Computed values

r2SCAN+rVV10 predicts that monoclinic C8H6ClNO (P2_1/c) has a volume of 10 Å³/atom. r²SCAN gives hexagonal Zr (P6_3/mmc) a volume of 24 Å³/atom. As measured, Zr (Im-3m) has a volume of 23.72 Å³/atom (diffraction). r²SCAN gives rhombohedral In2Zr3OF12 (R-3m) a volume of 14 Å³/atom. r²SCAN gives hexagonal BaNi3Zn2 (P6/mmm) a volume of 16 Å³/atom.